Simulation summary

Crystal, Symmetry, System, Method, Remark, Bulk modulus B [GPa], measured
VRhPtPd, P4mm, -, PET-OMat-S (machine-learned potential), -, 201, -
triclinic C7H6IN3O4S2, No. 1, -, r2SCAN+D3(BJ), -, 19, -
hexagonal PbHgLa, No. 186, -, GGA-PBEsol, -, 55, -
tetragonal Pd3Y2Mg, No. 123, -, GGA-PBEsol, -, 99, -
hexagonal MoN, No. 194, -, GGA-PBEsol, -, 383, "MoN (P63mc): bulk modulus 360 GPa (polycrystal, ultrasonic velocities)"
Ti3Ir2NiPb2Si, Amm2, -, SevenNet-l3i5 (machine-learned potential), -, 108, -
rhombohedral B6Sb, No. 166, -, PET-OMAD-S (machine-learned potential), -, 156, -
hexagonal SnCuSr, No. 194, -, r²SCAN, -, 49, -
cubic CoPSe, No. 198, -, GGA-PBEsol, -, 160, -
CdGa2S2Se2, P1, on the lattice of MnGa2S2Se2, GGA-PBEsol, -, 48, -
monoclinic Ag2Au6Mn, No. 12, -, GGA-PBEsol, -, 154, -
La2Ag2Cu, C2/m, -, PET-MAD-S 1.6 (machine-learned potential), -, 61, -
trigonal Pb7In2, No. 162, -, SevenNet-0 (machine-learned potential), -, 35, -
Mg5Ir6Al, Immm, -, r²SCAN, -, 169, -
rhombohedral KB2SbO6, No. 148, -, HSE, -, 63, -
rhombohedral TiMgF6, No. 148, -, HSE, doubtful: the cell may not be fully relaxed, 48, -